Computed values

Crystal & Space group & System & observed & Method & Remark & Result \\
\hline
TiSiN2O & #9 & - & - & DFT (r2SCAN) & doubtful & harmonic mean of the directional hole effective masses 2.500 m_e \\
TlBiS2 & R-3m & at 2 GPa & TlBiS2 (R-3m) at ambient pressure: volume 26.59 Å³/atom (295 K, diffraction) & BLYP & - & volume per atom 28.7 Å³ per atom \\
rock salt germanium selenide & #225 & - & GeSe (Pnma): formation enthalpy -50.3 kJ/mol (298.15 K, fluorine combustion calorimetry) & SCAN & - & formation energy from the elements -0.17 eV/atom \\
FeB (iron monoboride) & #62 & - & - & DFT-PBEsol & - & longest Fe bond length in the first coordination shell 2.128 Å \\